DFT results

ordered Hg$_{0.5}$Zn$_{0.5}$Te in P3m1, ordered P3m1 structure with 33% unlike-atom pairs by GGA-PBE → cell volume per atom 33.1 A^3/atom
WVO4 in Cmmm, spins alternating (010) planes by GGA-PBE → cell volume per atom 10.8 A^3/atom
Nb$_{5}$VN$_{3}$ in Cm, (001) biaxial strain, ε = -0.75% by GGA-PBE → cell volume per atom 13.0 A^3/atom
Mg$_{5}$HgSTe$_{5}$ in Cm by PET-OMat-S (machine-learned potential) → cell volume per atom 32.7 A^3/atom
ordered Ca$_{0.5}$Sr$_{0.5}$TiO$_{3}$ in Pmm2, [100] axis strained uniaxially by +0.75% by PBE+U → cell volume per atom 12.3 A^3/atom
PbB$_{2}$CGe in Ima2, external pressure of 12 GPa by GGA-PBEsol → cell volume per atom 13.7 A^3/atom
Be3B2O6 in P42/mnm, -1% uniaxial strain along [100] by GGA-PBEsol → cell volume per atom 6.9 A^3/atom
RuCo$_{5}$Ni in Cm, [010] axis strained uniaxially by +1.2% by GGA-PBE → cell volume per atom 11.4 A^3/atom
SnWO$_{5}$ in Pm, external pressure of 5 GPa by GGA-PBE → cell volume per atom 13.2 A^3/atom
hexagonal InGaO3 in P63/mmc, +1.5% uniaxial strain along [0001] by GGA-PBE → cell volume per atom 12.2 A^3/atom; vs experiment: unstrained InGaO3 (P63/mmc): volume = 11.42 Å³/atom (diffraction)
MgGeO2 in P4mm, at 3 GPa by rev-vdW-DF2 → cell volume per atom 13.1 A^3/atom
Ba3SrTa2O9 in P-3m1, -1% biaxial strain in the (11-20) plane by GGA-PBEsol → cell volume per atom 15.3 A^3/atom; vs experiment: unstrained Ba3SrTa2O9 (P63/mmc): volume = 16.34 Å³/atom (diffraction)
LiInO2 in I41/amd, +1.2% biaxial strain in the (001) plane by GGA-PBE → cell volume per atom 11.4 A^3/atom
ordered Cd$_{0.5}$Hg$_{0.5}$Se$_{0.5}$Te$_{0.5}$ in P3m1 by GGA-PBE → cell volume per atom 33.3 A^3/atom
Zr$_{3}$Ti$_{4}$N$_{7}$ in R3m, [0001] axis strained uniaxially by +3% by GGA-PBE → cell volume per atom 10.8 A^3/atom
rock-salt tantalum monocarbide by PW91 → cell volume per atom 11.3 A^3/atom; vs experiment: volume = 11.04 Å³/atom (diffraction)